RbNbTeO$_{6}$ (space group Imma, No. 74) was studied in HSE06, where its calculated least direct gap equals 4.41 eV. Within HSE06, Mg$_{2}$CdO$_{3}$ (space group I4/mmm, No. 139) is found to have a calculated least direct gap of 4.21 eV. BaYAgSe$_{3}$ (space group Cmcm, No. 63) was studied in r2SCANh, where its calculated least direct gap equals 2.50 eV, its calculated band gap with spin-orbit coupling equals 2.12 eV, its density equals 5.81 g/cm³ and its energy above competing phases equals -15 meV/atom. KTb2CuTe4 (space group Cmcm) was studied in HSE06 (remark: 4f levels left out), where its calculated least direct gap equals 1.53 eV. La$_{2}$GaN$_{3}$ (space group C2/c, No. 15) was studied in HSE06, where its calculated least direct gap equals 2.78 eV and its calculated band gap with spin-orbit coupling equals 2.63 eV. Lu$_{4}$Hf$_{3}$O$_{12}$ (space group P$\bar{1}$, No. 2) was studied in HSE06, where its calculated least direct gap equals 6.14 eV. calcite-type indium orthoborate was studied in HSE06, where its calculated least direct gap equals 5.21 eV, its calculated band gap with spin-orbit coupling equals 4.71 eV, its density equals 5.50 g/cm³ and its energy above competing phases equals -81 meV/atom. When InBO3 (R-3c) is measured, the band gap is 5.3 eV (calcite type, powder). Within HSE06, ErAsTe (space group Pnma) (remark: 4f levels left out) is found to have a calculated least direct gap of 0.69 eV. K$_{2}$Sb$_{4}$O$_{11}$ (space group C2/m, No. 12) was studied in r2SCANh, where its calculated least direct gap equals 3.89 eV, its calculated band gap with spin-orbit coupling equals 3.84 eV, its density equals 4.69 g/cm³ and its energy above competing phases equals 1 meV/atom. Within HSE06, rutile germania (space group P4$_{2}$/mnm, No. 136) is found to have a calculated least direct gap of 3.82 eV. As measured, it has a band gap of 4.68 eV (rutile, 10 K, optical absorption). K4IrO4 (space group C2/m) was studied in HSE06, where its calculated least direct gap equals 2.44 eV. BaW$_{2}$O$_{6}$ (space group C2/m, No. 12) was studied in r2SCANh, where its calculated least direct gap equals 2.41 eV, its density equals 7.37 g/cm³ and its energy above competing phases equals 66 meV/atom. ordered MgGeAs$_{1.5}$P$_{0.5}$ (space group C2, No. 5) was studied in HSE06, where its calculated least direct gap equals 1.83 eV. Sr$_{3}$W$_{2}$O$_{9}$ (space group C2/c, No. 15) was studied in HSE06, where its calculated least direct gap equals 4.45 eV, its density equals 7.08 g/cm³ and its energy above competing phases equals 29 meV/atom. Within HSE06, LaLuO3 (space group Pnma) is found to have a calculated least direct gap of 6.33 eV. Measurements on it find an optical gap of 5.6 eV (perovskite). Within HSE06, cadmium cyanamide (CdCN$_{2}$) (space group R$\bar{3}$m, No. 166) is found to have a calculated least direct gap of 3.70 eV.